DFT results

Q: What does r2SCAN+rVV10 give for Al5C3N [P63mc] (under biaxial strain of +2% in the (0001) plane, other dimensions fixed)?
A: The computed E_g is 1.2 eV.
As measured, unstrained Al5C3N (alloy, P63/mmc) has a band gap of 2.2 eV.